Calculated properties

1. Cu2ScN2I (I-4m2), (100) surface, 8.1 Å film: DFT-PBE surface energy γ 0.5 J/m^2
2. Be4Zn6SeS3Te6 (Pm): revPBE (remark: doubtful: it includes the strain energy of another functional's geometry) formation enthalpy -0.5 eV/atom
3. rhombohedral In$_3$Ga$_2$P$_3$As$_2$ (11-20) (R3m, #160), film thickness 4.1 Å: DFT-PBEsol E$_{vac}$ − E$_{CBM}$ 3.7 eV
4. trigonal magnesium cadmium zinc oxide MgCd$_2$Zn$_5$O$_8$ (P3m1, #156), neutral Mg-on-Zn antisite (Mg$_{Zn}$) (site 5 of 5), 48-atom supercell: DFT-PBEsol calculated HOMO-LUMO gap 0.000 eV
5. monoclinic magnesium zinc oxide Mg$_3$Zn$_2$O$_5$ (C2/m, #12): DFT-PBE (remark: doubtful: it includes the strain energy of another functional's geometry) formation enthalpy -2.0 eV/atom
6. zinc-blende CdSe (F-43m), (110) surface, 13.2 Å film: DFT-PBE surface energy γ 0.3 J/m^2
7. fergusonite yttrium orthoniobate (010) (C2/c, #15), film thickness 16.4 Å: HSE06@PBE calculated smallest direct gap 5.499 eV [observed: bulk YNbO4 (C2/c): band gap = 4.4 eV (transmittance)]
8. monoclinic gallium aluminum arsenide GaAlAs$_2$ (010) (Cm, #8), film thickness 4.0 Å: DFT-PBE E$_{vac}$ − E$_{CBM}$ 3.5 eV
9. SnCuO2 (P4mm), Mg substituting for Cu, 1 in 8: DFT-r2SCAN (remark: doubtful) average DOS within approximately ±0.4 eV of the Fermi level 0.318 states/eV per atom
10. maslovite (PtBiTe), (001) facet, film thickness 13.5 Å: DFT-PBE surface energy γ 0.4 J/m^2
11. rhombohedral Ag-Zn compound Ag$_3$Zn$_2$ (R-3m, #166), Mg incorporated on the Zn sublattice (Mg$_{Zn}$), sublattice concentration 1/14: PET-MAD-S 1.6 (machine-learned potential) substitution energy E$_{sub}$ -0.3 eV
12. Au, (110) film, about 9 Å thick: rSCAN work function 5.0 eV
13. tetragonal Ti-Ni-Au-Zn compound TiNi$_2$AuZn$_2$ (110) (P4mm, #99), film thickness 4.2 Å: revPBE average DOS within approximately ±0.2 eV of the Fermi level 0.740 states/eV per atom
14. monoclinic GaAlO3 (C2/m), neutral O vacancy (next to 1 Al and 3 Ga), 30-atom cell, from the pure elements: SevenNet-l3i5+D3(BJ) (machine-learned potential) formation enthalpy 6.4 eV
15. orthorhombic hafnium platinum germanide HfPtGe$_2$ (100) (Pmn2$_1$, #31), film thickness 5.8 Å: DFT-r2SCAN (remark: doubtful: it includes the strain energy of another functional's geometry) surface energy γ 1.5 J/m^2
16. hexagonal Ni-Cu compound NiCu (11-20) (P-6m2, #187), film thickness 6.2 Å: DFT-PBEsol average DOS within approximately ±0.2 eV of the Fermi level 1.085 states/eV per atom
17. monoclinic CoNiGeSi (001) (P2$_1$/m, #11), film thickness 17.8 Å: DFT-PBE average DOS within approximately ±0.2 eV of the Fermi level 0.566 states/eV per atom
18. rhombohedral TaSiC$_2$ (11-20) (R3m, #160), film thickness 9.6 Å: DFT-r2SCAN (remark: doubtful: it includes the strain energy of another functional's geometry) surface energy γ 2.0 J/m^2
19. ferrite (elemental iron): DFT-r2SCAN magnetic moment 2.6 μ_B/atom [observed: saturation moment per atom = 2.22 μB (ground state)]
20. α-cristobalite-like carbon dioxide: DFT-PBEsol mean atomic volume 8 Å3/atom [observed: CO2 (Pa-3): volume = 14.82 Å³/atom (150 K, diffraction)]
21. tetragonal Ga$_3$As$_2$P (100) (I-4m2, #119), film thickness 4.0 Å: DFT-r2SCAN E$_{vac}$ − E$_{CBM}$ 3.6 eV
22. CaB6 (Pm-3m), (110) surface, 5.8 Å film: DFT-r2SCAN mean nearest-neighbour distance 1.838 angstrom, film thickness (nucleus to nucleus) 4.628 angstrom, min. internuclear distance 1.634 angstrom
23. trigonal TiSnS$_2$Se$_2$ (P3m1, #156), Cl incorporated on the S sublattice (Cl$_{S}$) (next to 3 Sn), sublattice concentration 1/8: PBE0 calculated largest spacing between adjacent energy levels near the Fermi level 0.675 eV, calculated HOMO-LUMO gap 0.000 eV
24. orthorhombic GeSi$_3$ (Cmcm, #63): DFT-PBEsol a 7.775 angstrom, lattice parameter b 10.98 angstrom, length of lattice vector c 3.892 angstrom
25. cubic cesium potassium gallium chloride Cs$_2$KGaCl$_6$ (F-43m, #216): WC mean atomic volume 33 Å3/atom
26. rhombohedral indium gallium antimonide InGa$_4$Sb$_5$ (11-20) (R3m, #160), film thickness 6.7 Å: DFT-PBE ionization energy 4.6 eV
27. trigonal lead tin selenide Pb$_2$SnSe$_3$ (11-20) (P-3m1, #164), film thickness 4.3 Å: DFT-r2SCAN mean nearest-neighbour distance 2.787 angstrom, film thickness (nucleus to nucleus) 2.111 angstrom, min. internuclear distance 2.733 angstrom
28. monoclinic PtIr$_3$Ge$_2$Si$_2$ (Pm, #6): PW91 mean atomic volume 16 Å3/atom
29. orthorhombic FeTeSe (Pmn2$_1$, #31): PET-OMat-S (machine-learned potential) G$_{VRH}$ 74.69 GPa, VRH Young's modulus 183.9 GPa, frequency of the highest optical mode at Γ in the computed cell 274.2 cm^-1, mixing energy relative to FeTe$_2$ and FeSe$_2$ in the Pnnm structure 21.76 meV atom⁻¹, Poisson's ratio from the Hill-averaged bulk and shear moduli 0.231, polycrystalline longitudinal sound velocity 5.275 km/s
30. orthorhombic lithium chromium oxide LiCr$_3$O$_8$ (Pnnm, #58), neutral Cr vacancy (V$_{Cr}$) (4-fold site), 48-atom supercell: DFT-r2SCAN (remark: not the ground state; doubtful) total spin moment m$_s$ of the cell 8 μB
31. cubic Li-Mg-Hg compound Li$_4$MgHg$_3$ (Im-3m, #229): DFT-PBEsol (remark: doubtful: it includes the strain energy of another functional's geometry) mixing energy relative to LiHg and LiMg in the Pm-3m structure -16.70 meV atom⁻¹
32. rhombohedral SnBiSbTe$_4$ (R-3m, #166), free-standing 2D crystal, 1L: DFT (LDA) E$_{vac}$ − E$_{CBM}$ 4.5 eV